Q: What does RS-DDH give for Al1 B1 Ga1 In1 P4 [No. 6] (-3.6% uniaxial strain along [001])?
A: The computed energy band gap is 1.2 eV.

Task: estimate the LDA result for Li3 O4 V1 [No. 215].
Answer: computed energy band gap 3.8 eV
As measured, Li3 O4 V1 (Pmn21) has an optical gap of 3.87 eV (single crystal, UV-visible transmission edge).

Q: What does HSE12 give for delta-AuSn [P63/mmc] (+1% uniaxial strain along [0001])?
A: The computed energy band gap is 0.0 eV.
In experiments on unstrained AuSn (B8_1, P63/mmc), the band gap is 0 eV (a metal, no gap).

Q: What does HSE give for As1 Hf1 N1 Zr1 [No. 160]?
A: The computed energy band gap is 0.0 eV.

Q: What does SCAN give for Ga2 S4 Sb1 [No. 87]?
A: The computed energy band gap is 0.0 eV.

Q: What does LDA give for Li2CdSnTe4 [I-42m]?
A: The computed energy band gap is 0.7 eV.

Q: What does HSE give for CdZn2SSe2 [Cm]?
A: The computed energy band gap is 2.1 eV.

Task: estimate the HSE12 result for BaMgS2O8 [R-3] (+2.4% biaxial strain in the (10-10) plane).
Answer: computed energy band gap 8.5 eV

Task: estimate the DD-PBE0 result for Bi1 In1 O6 Sb1 Sc1 [No. 146].
Answer: computed energy band gap 4.7 eV

Task: estimate the HSE result for Ag3 Cu1 Ni2 Sn2 [No. 38].
Answer: computed energy band gap 0.0 eV

Task: estimate the HSEsol result for K1 Sc1 Te2 [No. 194].
Answer: computed energy band gap 1.5 eV

Task: estimate the r²SCAN result for Au1 Ti1 Zn4 [No. 191].
Answer: computed energy band gap 0.0 eV